Q: What does r²SCAN+U+rVV10 give for CoHfO<sub>6</sub>Sn (space group P2<sub>1</sub>2<sub>1</sub>2<sub>1</sub>)?
A: The magnetic moment is 0.00 μB/atom.

Q: What does HSE06 give for rhodium(III) sulfide (Rh<sub>2</sub>S<sub>3</sub>) (space group R-3c)?
A: The calculated smallest direct band-gap energy E<sub>g</sub>,dir is 1.43 eV.
In experiments on Rh2S3 (Pbcn), the band gap is 0.8 eV (300 K, thermal activation).

Task: estimate the r2SCAN result for FeSi (space group P4/mmm).
Answer: theoretical density 6.34 g/cc, cohesive energy (E<sub>coh</sub>) 4.90 eV per atom and DOS at the Fermi level 0.106 per eV per atom
Experiment gives FeSi (P213) a density of 6.1 g/cm³ (300 K).

Q: What does r2SCAN give for W9Si (space group P4/nmm)?
A: The ΔE<sub>f</sub> is -0.04 eV per atom.

Task: estimate the r2SCAN result for In<sub>2</sub>O<sub>5</sub>Si (space group Pnnm).
Answer: ΔE<sub>f</sub> -2.23 eV per atom

Q: What does r2SCAN give for ScNi2Ge2 (space group I4/mmm)?
A: The theoretical density is 6.87 g/cc, the signed distance to the hull of all other phases (positive above) is 35 meV per atom, the cohesive energy (E<sub>coh</sub>) is 4.81 eV per atom and the DOS at the Fermi level is 0.72 per eV per atom.

Q: What does PBEsol give for a (10-12)-oriented surface of titanium arsenide (TiAs) (space group P6<sub>3</sub>/mmc)?
A: The surface energy γ is 1.50 J/m².

Task: estimate the HSE06 result for N<sub>3</sub>NbZr (space group R3c).
Answer: calculated band-gap energy 2.42 eV

Q: What does r²SCAN+rVV10 give for CoGeMoSe<sub>6</sub> (space group P1)?
A: The atomic volume is 22.9 A^3/atom.

Task: estimate the r²SCAN+D4 result for Bi<sub>4</sub>O<sub>4</sub>Se<sub>3</sub> (space group I4mm).
Answer: theoretical density 6.29 g/cc, signed distance to the hull of all other phases (positive above) 385 meV per atom and DOS at the Fermi level 0.36 per eV per atom

Q: What does r2SCAN give for cubic double perovskite Ba<sub>2</sub>GdO<sub>6</sub>Ru?
A: The theoretical density is 7.02 g/cc and the cohesive energy (E<sub>coh</sub>) is 5.85 eV per atom.

Task: estimate the r²SCAN+rVV10 result for CsF<sub>9</sub>Zr<sub>2</sub> (space group I4/mcm).
Answer: ΔE<sub>f</sub> -3.92 eV per atom

Q: What does r2SCAN give for GaSi (space group P-1)?
A: The magnetic moment is 0.00 μB/atom.

Q: What does r²SCAN+rVV10 give for Bi<sub>4</sub>NiScZn<sub>3</sub> (space group P3)?
A: The atomic volume is 23.2 A^3/atom.

Task: estimate the diffusion Monte Carlo on cohesion (with LDA's fixed nodes) result for NaC2O2 (space group P21/c).
Answer: DMC cohesive energy 5.38 eV per atom

Q: What does r2SCAN give for InMn<sub>2</sub>SnTi<sub>4</sub> (100) (space group P-4m2)?
A: The surface energy γ is 1.42 J/m².